Computed values

compound  space group  system  theory  remark  result  measured
AgCr₄MnSe₈  F4̄3m, No. 216  biaxially strained by -2.4% in the (001) plane  v2-sregTM  -  computed VBM–CBM gap 0.0 eV  -
HfZrTiSiSe₈  I4̄, No. 82  -  DFT (PBEsol)  -  ρ_calc 6.174 g/cc; mean distance to the closest neighbouring atom 2.448 angstrom; cell length a 6.261 angstrom; cell parameter along the c axis 13.41 angstrom; average distance from the Se site to its first coordination shell 2.548 angstrom  -
PbSn₄Se₅  I4/m, No. 87  -  DFT (PBEsol)  -  ρ_calc 6.671 g/cc; mean distance to the closest neighbouring atom 2.965 angstrom; cell length a 9.468 angstrom; cell parameter along the c axis 5.980 angstrom; mean distance between the selenium site and the 6 closest atoms 2.993 angstrom  -
CsIH₆  R3̄m, No. 166  -  hybrid DFT (HSE06)  -  computed minimum vertical band gap 2.428 eV; median photon energy of the optical transitions 4.709 eV  -
TaPCl  Cm, No. 8  biaxially strained by +2% in the (001) plane  r2SCAN+D3(BJ)  -  cell length a 16.67 angstrom; b-axis length 3.389 angstrom; cell parameter along the c axis 6.488 angstrom; ρ_calc 7.078 g/cc; mean distance to the closest neighbouring atom 2.428 angstrom; minimum distance from Ta to its nearest neighbors 2.426 angstrom  -
NbRh2Co  P4/mmm  -  DFT-LDA  doubtful: it includes the strain energy of another functional's geometry  E_f -0.4 eV atom⁻¹  -
Ba₂HfOS₃  Immm, No. 71  -  DFT (PBEsol)  -  bulk elastic modulus 77 GPa  -
TiNi5  C2/m  -  DFT (PBEsol)  -  lowest optical-branch frequency at the BZ center (negative for an imaginary mode) 175.2 cm^-1  -
Sr₃MnBi₂O₉  P3̄m1, No. 164  -  DFT (r2SCAN)  -  E_f -2.1 eV atom⁻¹  -
Mg₄ScAg₅  P4/mmm, No. 123  -  LAK  -  density of states within about 0.2 eV of the Fermi energy 0.383 states/eV per atom  -
Ti6IrCu  I4/mmm  -  DFT (r2SCAN)  -  volume per atom 16 Å³/atom  -
LuHOSe  P2₁/m, No. 11  -  WC  doubtful: it includes the strain energy of another functional's geometry  E_f -1.9 eV atom⁻¹  -
CrRh₂Pb  I4/mmm, No. 139  -  LDA (VWN)  -  magnetic moment 0.0 μ_B/atom  -
VMnIrNi  Pmmm, No. 47  -  DFT (r2SCAN)  doubtful  magnetic moment 0.6 μ_B/atom  -
CsBrF₂  R3̄m, No. 166  -  SOGGA  -  volume per atom 31 Å³/atom  -
NbNiSi3  Cmmm  +0.8% uniaxial strain along [001]  DFT (r2SCAN)  -  distance from niobium to the furthest atom in its first coordination sphere 3.350 angstrom; strain averaged over the two transverse directions -0.190 %  -
ScZrBi  I4/mmm, No. 139  biaxially strained by -4.5% in the (110) plane  DFT (r2SCAN)  -  cell length a 4.221 angstrom; cell parameter along the c axis 15.48 angstrom; ρ_calc 8.339 g/cc; mean distance to the closest neighbouring atom 2.879 angstrom; minimum distance from Bi to its nearest neighbors 2.887 angstrom; distance from bismuth to the furthest atom in its first coordination sphere 3.121 angstrom  -
HfSSe  P6₃mc, No. 186  -  hybrid DFT (HSE06)  -  computed VBM–CBM gap 1.6 eV  -
indium monosulfide  P3̄m1, No. 164  -  DFT-LDA  -  shear modulus (VRH average) 19.94 GPa; E_VRH 50.23 GPa; single-crystal elastic constant C11 87.29 GPa; single-crystal elastic constant C12 26.39 GPa; single-crystal elastic constant C13 19.97 GPa  -
RhPd₃  Pmmn, No. 59  -  DFT (PBEsol)  -  spin polarisation of the electronic states near the Fermi level -9.01 %; maximum spin magnetic moment on a single atom 0.962 μ_B  -
Cd4MnS4Se  I-4  spins alternating (110) planes  DFT (PBEsol)  -  volume per atom 24 Å³/atom  -
Sr₄PbS₅  I4/mmm, No. 139  -  TASK  -  computed minimum vertical band gap 2.510 eV  -
FeCu  P4/mmm, No. 123  -  PBEsol+SOC  -  magnetic moment 1.3 μ_B/atom  FeCu (alloy, Fm-3m): saturation moment per atom 1.162 μB (0 K, saturation magnetization)
Fe₂CoNiGe₈  Immm, No. 71  (010)-plane biaxial strain: +1.6%, cell clamped out of plane  hybrid DFT (HSE06)  -  magnetic moment 0.2 μ_B/atom  -